- MnFe2S4 (space group Pmn21): r²SCAN density ρ 3.29 g/cm³, energy relative to competing phases 46 meV/atom, cohesive energy 4.15 eV/atom
- CoRuBr6 (space group C2): r²SCAN+U+rVV10 density ρ 4.98 g/cm³, energy relative to competing phases -8 meV/atom
- Mn6PdAu2 (space group Fmmm): r²SCAN formation energy from the elements -0.34 eV/atom
- SbBrO2F6 (space group P2/c): r²SCAN+D4 magnetization M 0.00 Bohr magnetons per atom
- CsAgF2 (space group R-3m): r²SCAN magnetization M 0.00 Bohr magnetons per atom
- CdMnO2 (space group P4/mmm), start: r²SCAN: DFT (r²SCAN) r²SCAN bandgap before the G₀W₀ correction 0.41 eV
- CsCrF3 (space group P3121): r²SCAN+rVV10 maximum magnetic moment on an individual atom 3.07 Bohr magnetons, magnetisation μ0M 0.58 T, ferromagnetic stabilization energy relative to the lowest competing magnetic order 21 meV per magnetic atom
- HfCo3B2 (space group P6/mmm): r²SCAN volume per atom 10.0 Å3/atom [lab value: volume 10.27 Å³/atom (diffraction)]
- Hf9S (space group P-6m2): r²SCAN+rVV10 density ρ 12.77 g/cm³, energy relative to competing phases 27 meV/atom, cohesive energy 6.66 eV/atom, D(EF) 0.54 per eV per atom
- HfNi3Au2 (space group Cmc21): r²SCAN rigidity modulus 71 GPa, E 190 GPa
- Cs2CdI4 (space group I-42m): r²SCAN+rVV10 formation energy from the elements -1.32 eV/atom
- Si3CON2 (space group Pmc21): r²SCAN volume per atom 10.8 Å3/atom